Compound, Symmetry, Case, Method, Remark, Result, lab value
In5Al2P4As3, R3m, +2.4% biaxial strain in the (0001) plane, r2SCAN meta-GGA, -, softest optical mode frequency at q = 0 (negative if unstable) 31.07 cm-1, -
HgZnSSe, Pmm2, -, evGW0@r2SCAN, -, calculated band-gap energy 0.95 eV, -
bromellite (beryllia), -, "+2% biaxial strain in the (10-10) plane, other dimensions held", r2SCAN meta-GGA, -, calculated band-gap energy 8.06 eV, "unstrained BeO (wurtzite, P63mc): band gap = 10.6 eV"
MoPt3, Pmmm, -, DFT (PBEsol), -, density of states within about 0.2 eV of the Fermi energy 0.718 states/eV per atom; average vF 5.324 10⁵ m/s; orientationally averaged unscreened plasma frequency 6.593 eV; ρ0λ averaged over transport directions 7.164 10⁻¹⁶ Ω m², -
Ba2TlTaO6, Fm-3m, -, PET-OMat-S (machine-learned potential), without LO-TO splitting, highest phonon wavenumber at q = 0 (without LO–TO splitting) 767 cm-1, -
AlAsGa₂P₂, "I-4m2, no. 119", at 3 GPa, BLYP, -, calculated Eg^dir 1.543 eV, -
rubidium hydrogen sulfide, "P2₁/m, no. 11", -, HSEsol, -, calculated Eg^dir 4.183 eV, -
Ag2CuAsS4, I-42m, -, DFT-LDA, -, arithmetic mean of the Voigt and Reuss shear moduli 20.56 GPa; Hill Young's modulus EH 56.63 GPa; elastic modulus C11 88.13 GPa; elastic modulus C12 64.86 GPa; elastic modulus C13 71.35 GPa; elastic modulus C33 110.1 GPa, -
AgCuF₆, "R-3, no. 148", -1.2% biaxial strain in the (11-20) plane, HSE06 hybrid DFT, -, volume per atom 12.6 Å3/atom, -
Be₃S₅SeZn₃, "P3m1, no. 156", -, DFT (PBEsol), -, volume per atom 17.1 Å3/atom, -
C₂Hf, "P6/mmm, no. 191", on the lattice of HfB2, r2SCAN+SOC, -, calculated band-gap energy 0.00 eV, -
Ag₂InSb₂Sn, "R3m, no. 160", -, optB88-vdW, -, volume per atom 26.4 Å3/atom, -
Hg₂Mn₃S₂Te₃, "R3m, no. 160", -, DFT (PBEsol), not the ground state, net magnetization 1.46 μB per atom, -
AuCaSbSr, "F-43m, no. 216", -, BEEF-vdW, without LO-TO splitting, highest phonon wavenumber at q = 0 (without LO–TO splitting) 139 cm-1, -
MoS₄Zr, "Cm, no. 8", -, optB86b-vdW, -, calculated band-gap energy 0.00 eV, -
C₂Cr₂NNb, "Amm2, no. 38", -, HSE06 hybrid DFT, -, calculated band-gap energy 0.00 eV, -
Ga₃Hf₅O₃Zr, "Cm, no. 8", -, DFT (PBEsol), -, bulk modulus 158 GPa, -
SrAg2PbCl6, R-3, "+1.5% uniaxial strain along [1-100], other dimensions held", HSE06 hybrid DFT, -, mean nearest-neighbour (NN) spacing 2.717 angstrom; minimum first-shell distance around Cl 2.664 angstrom; longest Cl–X distance (X = first-shell neighbor) 3.079 angstrom, -
Au₅Nb, "Cmmm, no. 65", -, HSE03, "doubtful: the average over energy may be far from the value at the Fermi level itself, and can even change the other way", density of states within about 0.2 eV of the Fermi energy 0.679 states/eV per atom, -
K₂Se₄TlV, "I-42m, no. 121", -, r2SCAN meta-GGA, without LO-TO splitting, highest phonon wavenumber at q = 0 (without LO–TO splitting) 374 cm-1, -
YC8, P6/mmm, -, r2SCAN+rVV10, -, volume per atom 10.3 Å3/atom, -
Al2NP, Pmc21, -, r2SCAN meta-GGA, -, electron effective mass 0.26 m_e, -
Co₂IrNb, "P4/mmm, no. 123", -, N12, without LO-TO splitting, highest phonon wavenumber at q = 0 (without LO–TO splitting) 233 cm-1, -
Ca₂LaNbO₆, "R3, no. 146", +1% biaxial strain in the (0001) plane, DFT (PBEsol), -, static dielectric constant 22.8, "unstrained Ca(La0.5Nb0.5)O3 (alloy, perovskite, P21/c): static permittivity = 23 (ceramic, microwave frequency)"
SrAg2Ga, R-3m, -, r2SCAN meta-GGA, -, bulk modulus 47 GPa, -
Cs₂H₅KOZr, "I4mm, no. 107", "+1% uniaxial strain along [100], other dimensions held", r2SCAN meta-GGA, without LO-TO splitting, highest phonon wavenumber at q = 0 (without LO–TO splitting) 1449 cm-1, -
S₂SnSr, "P4/mmm, no. 123", -, PET-OMAD-S (machine-learned potential), -, elastic modulus C44 15.59 GPa; Hill-averaged Poisson ratio 0.273; polycrystalline longitudinal sound velocity 4.454 km/s; transverse sound velocity vt of the polycrystalline aggregate 2.487 km/s; elastic Debye temperature θD 281.2 K, -
calcium hexafluoroplumbate, "Fm-3m, no. 225", at 2 GPa, GLLB-SC, "doubtful: the k-points may have missed a band edge, or a crossing of bands", calculated band-gap energy 7.43 eV, -
AgMg2InO4, I-42m, -, HISS, -, calculated Eg^dir 2.931 eV, -
MgCd2Sn, P4/mmm, -, r2SCAN meta-GGA, without LO-TO splitting, highest phonon wavenumber at q = 0 (without LO–TO splitting) 179 cm-1, -
ZrNiAl-type LaPdSn, -, "+4.5% uniaxial strain along [11-20], other dimensions held", CHGNet 0.3.0 (machine-learned potential), without LO-TO splitting, highest phonon wavenumber at q = 0 (without LO–TO splitting) 97 cm-1, -
Co₄Zn, "I4/m, no. 87", at 12 GPa, PBEsol+DMFT, -, calculated band-gap energy 0.00 eV, -